DFT results

DFT-LDA run on SnGeS2Se2 (space group P3m1), (1,1) superlattice finished: volume per atom = 21.3 Å³ per atom
MACE-MPA-0 (machine-learned potential) run on TaNbW4 (space group Cmmm), 1 + 1 superlattice finished: volume per atom = 16.7 Å³ per atom
MACE-MPA-0 (machine-learned potential) run on tetragonal KNbO3 finished: volume per atom = 13.7 Å³ per atom; vs lab value: volume = 12.98 Å³/atom (diffraction)
DFT (PBEsol) run on Mg2PI (space group R3m) finished: volume per atom = 29.7 Å³ per atom
PET-MAD-S 1.6+D3(BJ) (machine-learned potential) run on Cs2MgCdBr6 (space group P-6m2), (2,2) superlattice finished: volume per atom = 32.9 Å³ per atom
DFT (PBEsol) run on face-centered cubic Pb finished: volume per atom = 30.2 Å³ per atom; vs lab value: volume = 30.32 Å³/atom (diffraction)
PBE+D3(BJ) run on NbWSe4 (space group P-6m2) finished: volume per atom = 20.5 Å³ per atom
r2SCAN meta-GGA run on ordered Zr0.5Ti0.5N (space group C2/m) finished: volume per atom = 10.9 Å³ per atom